Computed values

HSE06+D3 predicts that monoclinic SnCl3 (C2/m, no. 12) has a computed bandgap of 3.96 eV.
PBEsol gives rhombohedral Mn3Fe5 (R32, no. 155) (remark: without LO-TO splitting) a highest Γ-point phonon frequency of 352 cm^-1.
When unstrained GeTe (rhombohedral ferroelectric, R3m) is measured, the highest zone-centre phonon is 127 cm⁻¹ (Raman scattering). rVV10 gives gamma-GeTe (Pnma) (+3% biaxial strain in the (001) plane, other dimensions held) (remark: without LO-TO splitting) a highest Γ-point phonon frequency of 149 cm^-1.
optPBE-vdW gives CrB-type yttrium monosilicide (Cmcm, no. 63) (uniaxial [010] strain of -3%) a near-Fermi-level density of states (DOS, window half-width ≈ 0.2 eV) of 0.522 states/eV per atom, a ⟨vF⟩ of 4.371 10⁵ m/s, an E_strained − E_unstrained of 12.67 meV per atom and a stress along the uniaxial loading direction (positive for tension) of -6.296 GPa.
HSEsol predicts that monoclinic BFO (Pm, no. 6) (remark: not the ground state) has a computed bandgap of 2.62 eV.
r2SCAN predicts that rhombohedral PtAuAg2 (R3m, no. 160) (remark: without LO-TO splitting) has a highest Γ-point phonon frequency of 170 cm^-1.
MVS gives orthorhombic Cs2Rb2NaAg3S4 (Fmm2, no. 42) a me* of 0.29 mₑ.
MACE-MPA-0+D3(BJ) (machine-learned potential) gives cubic ordered Mg0.25Zn0.75Se (P-43m, no. 215) a VRH shear modulus G of 23.22 GPa, an E_VRH of 61.74 GPa, a C11 of 78.39 GPa, a C12 of 51.33 GPa, a C44 of 33.34 GPa and a polycrystalline Poisson's ratio ν (Hill average) of 0.330.
HSE06+D3 predicts that C2FNO (P-1) has a computed smallest valence-to-conduction band gap at the same k-point of 6.117 eV.
HSE06+D3 gives tetragonal xenon(II) fluoride (I4/mmm, no. 139) (at 2 GPa) a computed smallest valence-to-conduction band gap at the same k-point of 4.396 eV.
r2SCAN gives monoclinic Rb2Zn2OSe2 (C2/m, no. 12) (uniaxial [100] strain of +1%) a lattice parameter a of 12.47 angstrom, a b-axis lattice constant of 4.075 angstrom, a c of 7.823 angstrom, a density ρ of 4.668 g/cc, an average distance from each atom to its closest neighbor of 2.371 angstrom and a shortest O–neighbor distance in the first coordination shell of 1.895 angstrom.
As measured, Sb2Se2S (alloy, Pnma) has a band gap of 1.25 eV (nanostructure, optical absorption). r2SCAN+D3(BJ) gives monoclinic Sb2Se2S (C2/m, no. 12) a computed bandgap of 0.15 eV.